Simulation summary

Calculations on cubic Mn4Ni3Pd in Im-3m (P = 4 GPa) with DFT-LDA yield a volume of 11.4 Å³/atom. In experiments on BP (F-43m), the volume is 11.77 Å³/atom (diffraction). Calculations on hexagonal BP in P-6m2 with WC yield a volume of 10.3 Å³/atom. With DFT (PBEsol), we obtain for monoclinic Ti2TaNb2N5 in C2/m (+1% (010) biaxial strain) a volume of 10.2 Å³/atom. With DFT (PBE), we obtain for cubic VFe2Al in Fm-3m (-2% (110) biaxial strain) a volume of 11.4 Å³/atom. Calculations on rhombohedral Si3GeO8 in R-3 (-1.5% (0001) biaxial strain) with DFT (PBEsol) yield a volume of 7.5 Å³/atom. Calculations on monoclinic Mg2Cd6S3Se5 in Cm (+2% (001) biaxial strain) with MACE-MPA-0 (machine-learned potential) yield a volume of 28.5 Å³/atom. In experiments on unstrained Sb2O3 (Pccn), the volume is 16.56 Å³/atom (diffraction). With MACE-MPA-0 (machine-learned potential), we obtain for orthorhombic Sb2O3 in Pccn (+1% (010) biaxial strain) a volume of 19.2 Å³/atom. Calculations on rhombohedral Ga6AlP2As5 in R3m (-2% uniaxial strain parallel to [0001]) with SevenNet-0 (machine-learned potential) yield a volume of 22.7 Å³/atom. Calculations on tetragonal Zr2HF in P-4m2 (P = 6 GPa) with MACE-MPA-0 (machine-learned potential) yield a volume of 14.2 Å³/atom. Calculations on orthorhombic TaW2 in Fmmm (-2.4% (001) biaxial strain) with MACE-MPA-0 (machine-learned potential) yield a volume of 16.4 Å³/atom. Calculations on orthorhombic TaNbMo2P4 in Amm2 (+3% (001) biaxial strain) with DFT (PBE) yield a volume of 15.8 Å³/atom. With PET-OMat-S (machine-learned potential), we obtain for tetragonal NiCu3Al4 in P4/mmm (-0.75% (110) biaxial strain) a volume of 12.8 Å³/atom. Calculations on monoclinic In6AlPAs6 in Cm (+2% (010) biaxial strain) with r2SCAN meta-GGA yield a volume of 27.9 Å³/atom. Calculations on chalcopyrite MgSiN2 (-1.6% uniaxial strain parallel to [001]) with PET-OMAD-S (machine-learned potential) yield a volume of 10.6 Å³/atom. Calculations on trigonal LiCuHBr in P3m1 with optB88-vdW yield a volume of 15.6 Å³/atom. Calculations on monoclinic WMoSSe3 in Cm (-0.8% (100) biaxial strain) with PET-OMat-S+D3(BJ) (machine-learned potential) yield a volume of 19.1 Å³/atom. With PET-OMat-S (machine-learned potential), we obtain for monoclinic HfZrNi2Si4 in Pm (+0.75% (001) biaxial strain) a volume of 14.4 Å³/atom. With r2SCAN meta-GGA, we obtain for orthorhombic Sn2ZrTiO6 in Amm2 (-0.75% (001) biaxial strain) a volume of 13.7 Å³/atom. With PET-OMat-S (machine-learned potential), we obtain for monoclinic LiScN2I2 in P2_1/c a volume of 29.0 Å³/atom. In the lab, GdSn3 (Pm-3m) shows a volume of 25.46 Å³/atom (diffraction). With r2SCAN meta-GGA, we obtain for tetragonal GdSn3 in P4/mmm a volume of 26.0 Å³/atom. With PET-OMat-S (machine-learned potential), we obtain for orthorhombic TaNbP2 in Pmc2_1 a volume of 16.1 Å³/atom. With r2SCAN meta-GGA, we obtain for rhombohedral Si2GeSn in R3m a volume of 24.2 Å³/atom. With PET-MAD-S 1.6 (machine-learned potential), we obtain for orthorhombic MgPb2S2Se in Immm (-3.6% (001) biaxial strain) a volume of 23.4 Å³/atom. With DFT (PBEsol), we obtain for Li2SrGa2 in I4/mmm a volume of 21.4 Å³/atom.